Task: estimate the RPBE result for inverse spinel CuFe2O4 (Imma, No. 74).
Answer: magnetic moment per atom 0.14 μB/atom
Experiment gives CuFe2O4 (spinel, Fd-3m) a saturation moment per atom of 0.186 μB (0 K).

Q: What does DFT (PBEsol) give for Cs2SnI6 (Fm-3m, No. 225)?
A: The E_form is -0.92 eV per atom.

Task: estimate the rVV10 result for Eu2O2(SO4) (C2/c, No. 15).
Answer: cell volume per atom 12.8 Å3/atom
In the lab, it shows a volume of 12.36 Å³/atom (diffraction).

Q: What does vdW-DF-cx give for L12 Mn3Ir (Pm-3m, No. 221)?
A: The magnetic moment per atom is 0.32 μB/atom.

Q: What does BEEF-vdW give for NbCo3 (P63mc, No. 186)?
A: The magnetic moment per atom is 0.80 μB/atom.
Measurements on NbCo3 (C15, Fd-3m) find a saturation moment per atom of 0.128 μB.

Q: What does G0W0 from r²SCAN give for fluorite-type SrCl2 (Fm-3m) (on the r2SCAN+rVV10 structure)?
A: The calculated bandgap energy is 8.11 eV.
Experiment gives it a band gap of 7.5 eV.

Q: What does vdW-DF-cx give for L12 ZrRh3 (Pm-3m)?
A: The shear modulus of a randomly oriented polycrystal is 125 GPa, the isotropic modulus of elasticity E is 318 GPa, the ν (polycrystalline) is 0.276, the elastic stiffness c11 is 352 GPa, the elastic stiffness c12 is 178 GPa and the elastic stiffness c13 is 178 GPa.

Q: What does r²SCAN+D4 give for cubic HgF2?
A: The unit cell dimension a is 5.535 angstrom.
As measured, HgF2 (Fm-3m) has a = 5.537 Å.